Computed values

Co2O2(SO4)·3H2O in P-1 was studied in r2SCAN+rVV10, where its computed smallest valence-to-conduction band separation at the same k-point equals 2.08 eV.
Within HSE06, Be5K2H12 in C2 is found to have a computed smallest valence-to-conduction band separation at the same k-point of 4.64 eV.
Within spin-polarised G0W0@r2SCAN, PbSb2O6-type manganese antimonate (start: r²SCAN) is found to have a lowest empty d level relative to the conduction band minimum (G0W0 on top of r²SCAN) of 2.97 eV.
Within r2SCAN+U, MnFeF6 in P2/c is found to have a formation energy from the elements of -2.68 eV per atom.
Within r2SCAN+rVV10, Ca3Rh5As in R-3m is found to have a formation energy from the elements of -0.58 eV per atom.
Within r2SCAN+U, MnMoO4 (manganese molybdate) in Cmmm is found to have a ρ of 5.56 g/cm3 and a decomposition energy (negative if stable) of 59 meV per atom. Measurements on MnMoO4 (C2/m) find a density of 4.05 g/cm³.
Within HSEsol, AuLi3S2 in Ibam is found to have a computed VBM–CBM gap of 2.58 eV.
Within r2SCAN+U, Rb2MoO6Se in Pnma is found to have a magnetic moment of 0.00 μB per atom.
WCoCl5 in C2/m was studied in r2SCAN+U, where its formation energy from the elements equals -1.05 eV per atom.
SnPbCs2 in C2/c was studied in r²SCAN, where its volume per atom equals 50.3 Å³ per atom.
Within r2SCAN+rVV10, Rb3(CO3)F in R-3c is found to have a ρ of 3.83 g/cm3, a decomposition energy (negative if stable) of 5 meV per atom and a cohesive energy of 4.63 eV per atom.
Within r²SCAN, FeF3 (iron trifluoride) in R32 is found to have a max. atomic moment of 3.98 Bohr magnetons, a saturation magnetic polarisation Js of 0.00 T and an energy of the lowest non-ferromagnetic order relative to the ferromagnetic state of -92 meV per magnetic atom. Measurements on FeF3 (R-3c) find a saturation magnetisation of 0.004 T (300 K, weak net moment of antiferromagnet). Measurements on FeF3 (pyrochlore, Fd-3m) find an ordered moment of 3.32 μB (for Fe, neutron diffraction).
HgK2IBr3 in P21 was studied in r2SCAN+rVV10, where its ρ equals 4.20 g/cm3 and its cohesive energy equals 2.50 eV per atom.
Within r²SCAN, KBrO3 (potassium bromate) in R3m is found to have a ρ of 3.28 g/cm3, a decomposition energy (negative if stable) of 145 meV per atom and a cohesive energy of 2.81 eV per atom. Experimentally, it has a density of 3270 kg/m³ (291 K).
Within r²SCAN, Os2CeB2 in Fddd (treated as non-magnetic) is found to have a formation energy from the elements of -0.53 eV per atom.
Within r2SCAN+D4, alpha-molybdenum ditelluride is found to have a vacuum potential step across an isolated monolayer of 0.00 eV.
Li6BaSnO6 in R-3m was studied in PBE, where its ρ equals 4.39 g/cm3, its decomposition energy (negative if stable) equals 16 meV per atom and its cohesive energy equals 4.35 eV per atom.
K3Ta(O2)4 in I-42m was studied in r²SCAN, where its formation energy from the elements equals -1.57 eV per atom.
Within r²SCAN, NpLi2N2 in P-3m1 is found to have a bulk modulus B0 of 122 GPa.
Within a fit to the RPA's screening (on r2SCAN's bands), Mg2H(BH4)3 in Cc is found to have an inverse screening length of 1.16 Å⁻¹.
cubic tricobalt tetroxide was studied in a test of r2SCAN+U's magnetic order (no splitting calculated), where its average altermagnetic spin splitting (HSE06) equals 0.000 eV.
Within r2SCAN+rVV10, AuTlI3 in C2/m is found to have a volume per atom of 37.6 Å³ per atom.
Within r2SCAN+U, FeB2O4 in I-4 is found to have a shear modulus of 76.1 GPa and an elastic modulus (E) of 201 GPa.
Within r²SCAN, SnAgTe2 in I41/amd is found to have an average energy of the filled Ag d states of -4.11 eV.
Within r2SCAN+rVV10, SnHgEu in P63mc is found to have a shear modulus of 32 GPa and an elastic modulus (E) of 79 GPa.
Within HSE06, PbB2O3F2 in P21 is found to have a computed smallest valence-to-conduction band separation at the same k-point of 6.50 eV.
Within r2SCAN+rVV10, BaCa2 in P-3m1 (remark: the magnetic order is undecided) is found to have a max. atomic moment of 0.15 Bohr magnetons, a saturation magnetic polarisation Js of 0.02 T, a magnitude of the spin polarization at the Fermi level of 16 % and an energy of the lowest non-ferromagnetic order relative to the ferromagnetic state of 4 meV per magnetic atom.
Within HSE06, MoSeBr3 in C2/m is found to have a computed VBM–CBM gap of 1.18 eV.
NbTiO4 in C2/m was studied in r2SCAN+D4, where its magnetic moment equals 0.00 μB per atom.
Within r2SCAN+rVV10, V2Te2I in P3m1 is found to have a formation energy from the elements of -0.53 eV per atom.
Mn4CaO8 in C2/m was studied in r2SCAN+U, where its computed VBM–CBM gap equals 1.29 eV.
Tm2O3 (thulium(III) oxide) in C2/m was studied in PBEsol, where its volume per atom equals 12.7 Å³ per atom. Experiment gives Tm2O3 (Ia-3) a volume of 14.43 Å³/atom (diffraction).